DFT results

r2SCAN meta-GGA gives Tl2CuF4 [I4/mmm] a V/N of 16.9 Å³/atom. r2SCAN meta-GGA predicts that LaY₆Sc [P4/mmm] has a V/N of 33.1 Å³/atom. r2SCAN meta-GGA predicts that Ca4Pd3Zn [Pmm2] has a V/N of 24.1 Å³/atom. r2SCAN meta-GGA gives TaGe2 [I4/mmm] a V/N of 16.1 Å³/atom. Measurements on TaGe2 (P6222) find a volume of 15.79 Å³/atom (diffraction).